First-principles data

At the PET-OMat-S (machine-learned potential) level, Hf₂CN in Pmma, No. 51 shows a volume per atom of 12.1 Å³/atom. At the TM level, In₃As₂S in P3̄m1, No. 164 shows a volume per atom of 22.0 Å³/atom. At the PET-MAD-S 1.6 (machine-learned potential) level, RbAgHfF6 in P312 shows a volume per atom of 20.1 Å³/atom. According to r2SCAN+rVV10, intermetallic Au₂Cd₃ in R3̄m, No. 166 has a volume per atom of 18.9 Å³/atom. According to AM05, Ag₂ZnSiO₄ in I4̄2m, No. 121 has a volume per atom of 12.8 Å³/atom. In experiments on Ag2ZnSiO4 (Pc), the volume is 12.98 Å³/atom (diffraction). At the r2SCAN+D3(BJ) level, Nb₃Te₂ (niobium telluride) in I4/mmm, No. 139 (under biaxial strain of +1% in the (001) plane) shows a volume per atom of 22.6 Å³/atom. At the AM05 level, alpha-SnS in Pnma shows a volume per atom of 23.9 Å³/atom. Experimentally, it has a volume of 24.19 Å³/atom (diffraction). According to GGA-PBEsol, Sc₂S₃ (scandium sulfide) in R3̄, No. 148 (at a pressure of 0.5 GPa) has a volume per atom of 20.9 Å³/atom. According to GFN1-xTB (tight binding), InGa₂P₃ (indium gallium phosphide) in C222₁, No. 20 has a volume per atom of 23.4 Å³/atom. According to PET-OMAD-S (machine-learned potential), AuNCO in Cmcm (remark: doubtful: it relaxed to a cell whose proportions differ from the given one's by over 8%) has a volume per atom of 16.3 Å³/atom. At the DFT-LDA level, MoGeSi in I4mm, No. 107 shows a volume per atom of 13.8 Å³/atom. At the GGA-PBEsol level, SrAc2S2H4 in I4/mmm shows a volume per atom of 18.4 Å³/atom. At the r2SCAN meta-GGA level, Ba₃Al₂MoO₉ (barium aluminum molybdenum oxide) in P3̄m1, No. 164 shows a volume per atom of 12.4 Å³/atom. According to GGA-PBEsol, BeZnSe₂ (beryllium zinc selenide) in I4̄2d, No. 122 has a volume per atom of 19.4 Å³/atom. According to MACE-MPA-0 (machine-learned potential), TiTaGaC (titanium tantalum gallium carbide) in P3̄m1, No. 164 (under biaxial strain of +3% in the (0001) plane) has a volume per atom of 14.7 Å³/atom. According to N12, CaIrB (calcium iridium boride) in P6̄m2, No. 187 has a volume per atom of 16.3 Å³/atom.